DFT results

SevenNet-0 (machine-learned potential) gives Hg3SnS4 (Cmmm, #65) (remark: doubtful: it relaxed to a cell whose proportions differ from the given one's by over 8%) an atomic volume of 23.8 Å³/atom.

GGA-PBEsol gives RbGaO2 (I41/amd, #141) an atomic volume of 18.2 Å³/atom.

PET-OMAD-S (machine-learned potential) predicts that CdSe (Fm-3m) has an atomic volume of 22.3 Å³/atom. When CdSe (P63mc) is measured, the volume is 28.05 Å³/atom (diffraction).

r²SCAN+rVV10 gives Y5Sc3In4N12 (I-4m2, #119) an atomic volume of 13.2 Å³/atom.

GGA-PBE predicts that TiTaO4 (I-4m2, #119) has an atomic volume of 12.7 Å³/atom.

GGA-PBEsol gives YInAl2O6 (R3, #146) an atomic volume of 10.9 Å³/atom.

SevenNet-l3i5 (machine-learned potential) gives erbium tantalate (I-4m2, #119) an atomic volume of 14.8 Å³/atom. When ErTaO4 (P2/c) is measured, the volume is 12.17 Å³/atom (diffraction).

PBE+D3(BJ) predicts that Ga4S3Te3 (Cm, #8) has an atomic volume of 22.8 Å³/atom.

PET-OMAD-S (machine-learned potential) gives Y2Sc4AlGaN8 (Cmmm) an atomic volume of 11.5 Å³/atom.

DFT-LDA predicts that GaAlSb2 (R3m, #160) has an atomic volume of 28.1 Å³/atom.

MACE-MPA-0 (machine-learned potential) predicts that Cs3AuGe4 (Pmmn, #59) has an atomic volume of 37.9 Å³/atom. In the lab, it shows a volume of 35.69 Å³/atom (diffraction).

r2SCAN meta-GGA gives MgZn4S4O (Imm2, #44) an atomic volume of 18.0 Å³/atom.

EAM (force field) gives AlCu (R-3m) (remark: doubtful: it relaxed to a cell whose proportions differ from the given one's by over 8%) an atomic volume of 14.4 Å³/atom. Experiment gives AlCu (C2/m) a volume of 14.03 Å³/atom (diffraction).

rev-vdW-DF2 gives SnBiSbTe4 (C2/m, #12) an atomic volume of 33.3 Å³/atom.

GGA-PBEsol gives CdZnTe2 (Cm) an atomic volume of 30.9 Å³/atom.

CHGNet 0.3.0 (machine-learned potential) predicts that FeB-type hafnium monosilicide has an atomic volume of 17.2 Å³/atom. Experiment gives it a volume of 16.97 Å³/atom (diffraction).